NdAuSb (P63/mmc): calculated and measured properties

Volume: calculated: DFT-r2SCAN 25.92 Å³/atom; DFT-PBE 26.18 Å³/atom | experiment: 24.94 Å³/atom (295 K, diffraction)